Calculated properties

According to hybrid DFT (HSE06), a (10-10) film of Li3LaBi2 (about 12 Å thick, with Cu for the outermost Li) (remark: doubtful: the step to a band edge, which was taken from another method's bands, may not hold here) has a calculated VBM–CBM gap of 0.35 eV.
According to HSE06@PBE, GeSi2O6 (space group C2) has a calculated VBM–CBM gap of 6.69 eV.
At the HSE06@PBE level, a (10$\bar{1}$0)-oriented slab of CdTe (approximately 12 Å thick) shows a calculated VBM–CBM gap of 1.96 eV.
At the AM05 level, cubic SnCo$_2$V (space group #225) shows a calculated VBM–CBM gap of 0.00 eV.
Experimentally, InAs0.50Sb0.50 (alloy, zinc blende, F-43m) has a band gap of 0.11 eV (film, 5 K, magneto-infrared transmission). At the HSE06+D3(BJ)-ATM level, the (11$\bar{2}$0) facet of rhombohedral In$_2$AsSb (space group #160) (11.2 Å thick film) shows a calculated VBM–CBM gap of 1.14 eV.
When bulk Pt (Fm-3m) is measured, the band gap is 0 eV (a metal, no gap). According to PBE+SOC, the (001) facet of cubic Pt (space group #225) (9.9 Å thick film) has a calculated VBM–CBM gap of 0.00 eV.
At the DFT-PBEsol level, monoclinic AgSe (space group #15) shows a calculated VBM–CBM gap of 0.00 eV.
Measurements on YTaO4 (phase not stated) find an optical gap of 5.2 eV (luminescence excitation spectrum). At the HSE06@PBE level, YTaO4 (space group P21) shows a calculated VBM–CBM gap of 5.02 eV.
When bulk GaAs (cubic, F-43m) is measured, the band gap is 1.42 eV (direct). At the DFT (LDA) level, the (001) surface of SC16 GaAs (space group Pa-3) (3.5 Å film) shows a calculated VBM–CBM gap of 1.66 eV.
According to PBE+D3(BJ), a two-dimensional structure of monoclinic NbTaS$_2$Se$_2$ (space group #8) (layer count 2) has a calculated VBM–CBM gap of 0.00 eV.
According to HSEsol, a (001)-oriented slab of TiLiO$_2$ (approx. thickness 8 Å, In instead of the outermost Ti) has a calculated VBM–CBM gap of 0.00 eV.
At the GW (G₀W₀@PBE) level, Ga3Sc2AlN6 (space group P31m) shows a calculated VBM–CBM gap of 3.53 eV.
At the hybrid DFT (HSE06) level, a two-dimensional structure of trigonal GeSSe (space group #156) (layer count 2) shows a calculated VBM–CBM gap of 0.53 eV.
According to BLYP, Ti5MoN6 (space group C2/m) has a calculated VBM–CBM gap of 0.00 eV.
Experimentally, bulk BaF2 (cubic fluorite, Fm-3m) has a band gap of 11.0 eV. According to hybrid DFT (HSE06), the (111) facet of cubic BaF$_2$ (space group #225) (10.9 Å thick film) has a calculated VBM–CBM gap of 7.76 eV.
Experimentally, YN (Fm-3m) has a band gap of 1.5 eV. According to DFT (r2SCAN), B1 YN has a calculated VBM–CBM gap of 0.60 eV.